Simulation summary

Task: estimate the DFT-PBEsol result for TiCoAuGa (#119) (at 4 GPa).
Answer: volume 13.8 Å³/atom

Experiment gives unstrained ZnO (wurtzite, P63mc) a band gap of 3.4 eV (300 K).
Q: What does WC give for ZnO (#156) (+2.4% (0001) biaxial strain, out-of-plane dimension fixed)?
A: The theoretical smallest direct gap is 0.537 eV.

Task: estimate the PET-OMat-S (machine-learned potential) result for Ga3B4Sb7 (#160).
Answer: bulk modulus 65 GPa

Q: What does DFT (LDA) give for Hf2SSeTe2 (#6)?
A: The theoretical band gap is 0.00 eV.

Task: estimate the hybrid DFT (HSE06) result for CoPt2Cu (#123).
Answer: lowest optical phonon at the zone centre (negative if imaginary) 72.68 cm⁻¹

Task: estimate the DFT (LDA) result for BaSe2O6 (#146).
Answer: formation energy -0.98 eV/atom

In the lab, unstrained TiSe2 (1T, normal state (1x1x1), P-3m1) shows a band gap of 0.08 eV (300 K, ARPES).
Task: estimate the HSE06+D3(BJ) result for 1T-TiSe2 (#164) (+2.4% [1-100] uniaxial strain, lateral dimensions fixed).
Answer: theoretical band gap 0.00 eV

Q: What does PET-OMat-S (machine-learned potential) give for BeGeN2 (I-42d)?
A: The lowest optical phonon at the zone centre (negative if imaginary) is 250.2 cm⁻¹.

Q: What does rVV10 give for La4AsPBr4 (C2/m)?
A: The volume is 32.4 Å³/atom.

Q: What does r2SCAN+D3(BJ) give for PrHI2 (#194)?
A: The largest spin moment on one atom is 1.917 μB.

Q: What does mBEEF give for Mg2Si2PSb3 (#5)?
A: The electron effective mass is 0.32 m_e.

Q: What does MN15-L give for Cu7P (#225)?
A: The density of states within about 0.2 eV of the Fermi level is 0.288 states/eV per atom.

Q: What does DFT-PBEsol give for Zr4CN3 (#166) (strained +1.5% in shear between [0001] and [1-100]) (remark: without LO-TO splitting)?
A: The highest zone-center phonon is 606 cm-1.

Q: What does AM05 give for LiRhF4 (#65) (+2.4% [010] uniaxial strain, lateral dimensions fixed)?
A: The theoretical smallest direct gap is 1.280 eV.

Q: What does DFT-PBEsol give for Ti3NbC3N (#38)?
A: The density of states within about 0.2 eV of the Fermi level is 0.323 states/eV per atom, the shear modulus (Hill average) is 210.1 GPa, the Young's modulus (Hill average) is 507.2 GPa, the Poisson's ratio (Hill average) is 0.207, the longitudinal speed of sound in a polycrystal is 9.801 km/s and the transverse speed of sound in a polycrystal is 5.959 km/s.

Task: estimate the DFT (r2SCAN) result for SrCaCu2Ga2 (#164).
Answer: density 4.949 g/cm³, mean distance to the nearest neighbour 2.737 Å, lattice constant a 4.318 Å, lattice constant c 8.193 Å and mean distance from the Cu site to its 3 nearest neighbours 2.493 Å

Q: What does r2SCAN+rVV10 give for NiC2N2SeS (Cm) (+3% uniaxial strain along [010], other dimensions held)?
A: The mean distance to the nearest neighbour is 1.432 Å, the shortest distance from N to its first shell of neighbours is 1.162 Å and the longest distance from N to its first shell of neighbours is 1.166 Å.

Q: What does DFT (LDA) give for Ti2TaAlC2 (#156) (remark: doubtful: it includes the strain energy of another functional's geometry)?
A: The formation energy is -0.84 eV/atom.

Task: estimate the PET-OMat-S+D3(BJ) (machine-learned potential) result for AgCuIn2Te4 (#82) (at 1 GPa) (remark: without LO-TO splitting).
Answer: highest zone-center phonon 180 cm-1

Q: What does DFT (r2SCAN) give for CsTlI2 (#160)?
A: The highest zone-centre vibration of the computed cell is 69.25 cm⁻¹.

Q: What does rSCAN give for Mg2CdBN3 (#194) (cell parameters taken from Mg2ZnBN3)?
A: The theoretical band gap is 0.00 eV.

Q: What does DFT (r2SCAN) give for Na3InI2Cl4 (#2)?
A: The highest zone-centre vibration of the computed cell is 232.0 cm⁻¹ and the energy of mixing from Na3InCl6 and Na3InI6 in the R-3 structure is 20.57 meV/atom.

Q: What does PET-OMAD-S (machine-learned potential) give for AlPS2TeSe (#1) ((1,1) superlattice)?
A: The shear modulus (Hill average) is 11.85 GPa, the Young's modulus (Hill average) is 29.43 GPa, the highest zone-centre vibration of the computed cell is 498.5 cm⁻¹, the Poisson's ratio (Hill average) is 0.242, the longitudinal speed of sound in a polycrystal is 3.119 km/s and the transverse speed of sound in a polycrystal is 1.820 km/s.

Task: estimate the DFT-PBEsol result for Nb3Au (#65).
Answer: electron-phonon coupling constant λ 0.456 and electrons' mean free path at 300 K 6.787 nm

Task: estimate the DFT-PBEsol result for CaGaSi (#47).
Answer: volume 20.8 Å³/atom

In the lab, unstrained CuAlSe2 (I-42d) shows a volume of 21.54 Å³/atom (diffraction).
Task: estimate the vdW-DF-cx result for CuAu-ordered CuAlSe2 (uniaxially strained by -1.6% along [110]).
Answer: volume 21.3 Å³/atom

Q: What does hybrid DFT (HSE06) give for Ag5Al (#123) (at 6 GPa)?
A: The theoretical band gap is 0.00 eV.

Q: What does hybrid DFT (HSE06) give for MgScPtZn (#216)?
A: The bulk modulus is 101 GPa.

Q: What does PET-OMAD-S (machine-learned potential) give for SrMg2As2 (#12)?
A: The elastic Debye temperature is 342.0 K.

Task: estimate the hybrid DFT (HSE06) result for NbZn2Ga (#123) (uniaxially strained by -2.25% along [100]) (remark: without LO-TO splitting).
Answer: highest zone-center phonon 258 cm-1

Task: estimate the DFT (r2SCAN) result for CuNiIn3 (#156) (cell parameters taken from PdNiIn3).
Answer: theoretical band gap 0.00 eV

Q: What does HSE06+D3 give for N (#20) (at 1 GPa)?
A: The lowest optical phonon at the zone centre (negative if imaginary) is 62.10 cm⁻¹.